Computed values

* BeCd₂S₃ [I4̄m2]: r²SCAN computed band gap 2.13 eV
* FK [Fm3̄m], (111)-plane biaxial strain: +0.8%: DD-RSH-CAM computed band gap 12.44 eV; vs experiment: unstrained FK (rock salt, Fm-3m): band gap 10.8 eV (mostly low-temperature values)
* B₂PSb [R3m]: HSE06 computed band gap 0.95 eV
* CuMo₂Ru [P4mm]: r²SCAN+D3(BJ)-ATM computed band gap 0.00 eV
* CaGe₄Ir₄Sr [Cmmm], (001)-plane biaxial strain: +1.5%: HISS computed band gap 0.00 eV
* periclase (MgO): LC-ωPBE computed band gap 12.29 eV; vs experiment: band gap 7.8 eV (magnesia)
* K₂Se [Pnma]: PBEsol computed band gap 2.01 eV
* Al₃AsP₂ [I4̄m2], under an applied pressure of 2 GPa: DD-RSH-CAM computed band gap 2.22 eV
* BaCdH2O2F2 [Pm]: HSE06 computed band gap 4.94 eV
* Au2CuSn [R3m], -1.5% biaxial strain in the (10-10) plane: PBEsol computed band gap 0.00 eV
* BiGaS₂ [P2/c], fixed AlBiS₂ cell: PBEsol computed band gap 0.00 eV
* Au₂Br₆Ru [R3̄]: r²SCAN computed band gap 0.00 eV
* BaCu₂O₂ [I4₁/amd], [100]–[001] shear strain: +1.5%: HSE06 computed band gap 2.61 eV
* CdMg3Te4 [Pmm2]: HSE06 computed band gap 2.72 eV; vs experiment: CdMg3Te4 (alloy, F-43m): band gap 2.8 eV (film)
* HfMgO₄Zn [Cm]: HSE06 computed band gap 4.90 eV
* Cu2HgPbTe4 [I-42m]: HSE06 computed band gap 0.00 eV